According to DFT (LDA), LiAgAuSn (F-43m) has a calculated band gap of 0.00 eV.

According to HSE06@PBE, tetragonal potassium hexafluoroantimonate (P4₂/mcm, No. 132) (pressure: 2.5 GPa) has a calculated band gap of 7.60 eV.

At the GLLB-SC level, AlGaN₂ (P3m1, No. 156) (+1% (0001) biaxial strain) shows a calculated band gap of 4.42 eV.

At the DFT-PBEsol level, an isolated sheet of VZrSe₂Te₂ (biaxial strain ε_∥ = +0.8%) shows a calculated band gap of 0.00 eV.

At the DFT-PBE level, ReMoW₂Te₈ (Pm, No. 6) (-1.6% [100] uniaxial strain) shows a calculated band gap of 0.00 eV.

According to DFT-PBE, KIr4O8 (I4/m) (+1% uniaxial strain along [001]) has a calculated band gap of 0.00 eV.

According to GW (G0W0@PBE), InSbSe₃ (R3m, No. 160) (+1.5% (0001) biaxial strain) has a calculated band gap of 0.72 eV. Experimentally, unstrained InSbSe3 (Pnma) has a band gap of 0.92 eV (optical measurement).

According to GW (G0W0@LDA), sodium sulfide (P6₃/mmc, No. 194) has a calculated band gap of 3.23 eV.

According to DFT-HSE06, CsNaSe (P4/nmm, No. 129) has a calculated band gap of 2.25 eV.

At the DFT-PBEsol level, copper(II) sulfide (P4₂/mmc, No. 131) (+1% (001) biaxial strain) shows a calculated band gap of 0.00 eV.

According to RPBE, PbAl₂BaO₆ (P4/mmm, No. 123) has a calculated band gap of 0.00 eV.

According to HSE06+D3(BJ), AgLaOTe (P3m1, No. 156) has a calculated band gap of 0.38 eV.

At the GW (G0W0@PBE) level, rutile GeO2 (P42/mnm) shows a calculated band gap of 3.63 eV. Experiment gives it a band gap of 4.68 eV (rutile).

At the GW (G0W0@PBE) level, BiLiO₂ (P4mm, No. 99) (+4.5% (100) biaxial strain) shows a calculated band gap of 2.05 eV.

According to DFT-HSE06, Na₃AsP₂H₁₈ (P3̄m1, No. 164) (+0.75% (101̄0) biaxial strain) has a calculated band gap of 0.92 eV.

According to HSE06@PBE, Zn₂SSe (P3m1, No. 156) (+2.25% (0001) biaxial strain, out-of-plane dimension fixed) has a calculated band gap of 2.42 eV.